mBJ predicts that beta-quartz silicon(IV) oxide has a calculated min. direct gap of 8.752 eV. Experimentally, SiO2 (P42/mnm) has an optical gap of 8.75 eV (single crystal, 290 K, optical absorption threshold).

optB88-vdW predicts that alpha-titanium has a bulk elastic modulus of 116 GPa. Measurements on Ti (P63/mmc) find a bulk modulus of 106 GPa (hcp).

r²SCAN predicts that In<sub>4</sub>PAs<sub>3</sub> (#25) (remark: doubtful: so small a gap may close between the k-points) has a calculated VBM–CBM gap of 0.07 eV.

MACE-MPA-0 (machine-learned potential) gives Fe<sub>2</sub>Pb (#194) an average volume per atom of 16.1 Å³ per atom.

MACE-MPA-0 (machine-learned potential) predicts that Sn3GeSi2N8 (Pm) (remark: without LO-TO splitting) has a highest optical phonon frequency at Γ of 829 cm⁻¹.

HSE06@PBE predicts that Hf2SnSiO8 (P-1) (-0.5% biaxial strain in the (010) plane) has a calculated min. direct gap of 4.893 eV.

PBEsol gives lanthanum orthoniobate (LaNbO<sub>4</sub>) (#65) an electron effective mass of 0.77 mₑ.

r²SCAN predicts that W3Mo5N8 (P-6m2) (-2.25% biaxial strain in the (0001) plane) has an average volume per atom of 9.8 Å³ per atom.

GFN1-xTB (tight binding) gives SiGe (#8) a bulk elastic modulus of 77 GPa.

PBEsol gives titanium orthosilicate (TiSiO<sub>4</sub>) (#65) a lowest zone-centre optic mode frequency (negative when imaginary) of 85.96 cm⁻¹.

HSE06+D3(BJ) predicts that CuZn<sub>2</sub>GaS<sub>4</sub> (#121) (+2% uniaxial deformation along [001], cell otherwise fixed) has a calculated VBM–CBM gap of 2.59 eV.

PW91 gives Ta<sub>2</sub>Br (#12) an average volume per atom of 19.7 Å³ per atom.

LAK gives Be<sub>3</sub>Zn<sub>3</sub>SSe<sub>5</sub> (#156) an electron effective mass of 0.30 mₑ.

PET-OMAD-S (machine-learned potential) predicts that HfNb<sub>2</sub>CN<sub>2</sub> (#156) has an E<sub>f</sub> of -1.21 eV/atom.

PBEsol predicts that InGaSb2 (P3m1) (at 1.5 GPa) has a unit-cell parameter a of 4.405 Å, a lattice constant c of 7.289 Å, a calculated density of 5.803 g/cc, a mean distance to the closest neighbouring atom of 2.671 Å, a shortest center-to-vertex distance in the Sb coordination polyhedron of 2.632 Å and a maximum first-shell bond length around antimony of 2.793 Å.

PET-OMat-S (machine-learned potential) predicts that PbSnTe2 (R-3m) has an average volume per atom of 34.2 Å³ per atom.